Calculated properties

We ran DD-RSH-CAM on C5H6N2O4 [P-1] and found that its computed energy band gap is 7.56 eV.
We ran DFT-PBEsol on SrMoS₃ [Pm3̄m, no. 221] and found that its D(E) averaged from about 0.2 eV below to about 0.2 eV above E_F is 0.505 states/eV per atom.
We ran HSE06+D3(BJ) on SnTaVS₆ [P312, no. 149] and found that its maximum site-projected spin moment is 1.704 Bohr magnetons.
When Mn₃Co₄Ga [P4/mmm, no. 123] is calculated with SOGGA, the E_form is -0.11 eV/atom.
We ran BEEF-vdW on Sc₂In₂P₃F₃ [C2, no. 5] and found that its directional harmonic mean hole mass ⟨1/m_h*⟩⁻¹ is 1.410 m_e.
We ran DFT-PBEsol on Zr₃AlC [Pm3̄m, no. 221] and found that its bulk elastic modulus is 146 GPa.
We ran EAM (force field) on Fe5Pt4Ni4 [I4/m] and found that its c44 is 82.49 GPa, its ν_VRH is 0.406, its v_L (polycrystal) is 4.076 km s⁻¹, its transverse acoustic velocity v_T in polycrystalline form is 1.620 km s⁻¹ and its elastic Debye temperature θ_D is 239.5 K.
When InAl₆BN₈ [P3m1, no. 156] is calculated with rev-vdW-DF2, the average electron effective mass is 0.57 m_e.
We ran SevenNet-l3i5 (machine-learned potential) on Ac2NOCl [P3m1] and found that its volume per atom is 23.7 A^3/atom.
When BaSrNH [Cm, no. 8] ((010)-plane biaxial strain: +2%, cell clamped out of plane) is calculated with HSE06@PBE, the computed E_g^dir is 2.858 eV.
When HfNi₄S₄ [I4̄2m, no. 121] ((110)-plane biaxial strain: -0.5%) is calculated with DFT-HSE06, the volume per atom is 16.4 A^3/atom.
When lanthanum metal (La) [Im3̄m, no. 229] is calculated with DFT-PBEsol (remark: doubtful: the cell is unstable against strain in DFT), the c11 is -16.16 GPa, the c12 is 51.09 GPa and the c44 is 5.48 GPa. When La (Im-3m) is measured, the C44 is 10 GPa (bcc, bcc phase, stabilised by temperature).
When C4N5S3 [P-1] is calculated with r2SCAN+D3(BJ), the volume per atom is 13.5 A^3/atom. In the lab, it shows a volume of 13.91 Å³/atom (293 K, diffraction).
We ran DFT-r2SCAN on Sr₄PdAu₃ [Pmm2, no. 25] (+1.5% strain applied along the [001] axis) and found that its maximum first-shell Au–neighbour separation r_max is 3.397 angstrom and its mean transverse strain ε_trans is -0.444 %.
We ran DFT (LDA) on NbIr₂Co [P4/mmm, no. 123] (remark: doubtful: it includes the strain energy of another functional's geometry) and found that its relative energy E_rel (reference: Cmcm structure) is 15.14 meV per atom.
When Ni₂PtMn [Pmmm, no. 47] is calculated with DFT-PBEsol, the D(E) averaged from about 0.4 eV below to about 0.4 eV above E_F is 1.445 states/eV per atom, the highest zone-center phonon frequency of the computed cell is 253.8 cm-1 and the maximum site-projected spin moment is 3.120 Bohr magnetons.